Simulation summary

crystal & space group & system & theory & remark & result & observed \\
\hline
tetragonal AgInSe2 & - & - & DFT-LDA & without LO-TO splitting & top optical phonon 214 cm⁻¹ & highest zone-centre phonon 219 cm⁻¹ (single crystal, polarised far-infrared reflectivity at room temperature) \\
Ni4Bi3Sb & P-6m2 & - & MACE-MPA-0 (machine-learned potential) & - & shear modulus (Hill average) 45.57 GPa; Young's modulus (Hill average) 117.3 GPa; elastic constant C11 144.7 GPa; elastic constant C12 70.53 GPa; elastic constant C13 62.80 GPa; elastic constant C33 143.8 GPa & - \\
Ta5VN3 & Cm & - & r2SCAN meta-GGA & - & mean distance from the V site to its 3 nearest neighbours 2.073 Å & - \\
InGa3Se4 & Cm & +1.6% biaxial strain in the (100) plane & PBEsol+D3(BJ) & - & calculated band gap 0.28 eV & - \\
HgZn5Se6 & Pm & +1% biaxial strain in the (001) plane & mBJ & - & mean electron mass 0.18 electron masses & - \\
ScYN2 & P4/mmm & - & PET-MAD-S 1.6 (machine-learned potential) & without LO-TO splitting & top optical phonon 514 cm⁻¹ & - \\
famatinite Cu3SbS4 & - & +1.5% biaxial strain in the (001) plane & DFT-LDA & - & energy relative to the unstrained cell 2.295 meV/atom; mean in-plane stress, positive in tension 1.266 GPa & - \\
WMoS2Se2 & P-6m2 & - & GFN1-xTB (tight binding) & doubtful: it relaxed to a cell whose proportions differ from the given one's by over 8% & volume 18.2 Å³ per atom & - \\
CdGe2SnTe5 & P3m1 & - & optB88-vdW & - & calculated band gap 0.00 eV & - \\
AuMn & Pm-3m & - & PET-OMat-S (machine-learned potential) & not the ground state & volume 16.6 Å³ per atom & - \\
Ta2Ru2NiCo3 & C2/m & - & GGA-PBE & - & calculated band gap 0.00 eV & - \\
YCd4SbO4 & P4/mmm & - & HSE06 hybrid DFT & - & calculated band gap 0.58 eV & - \\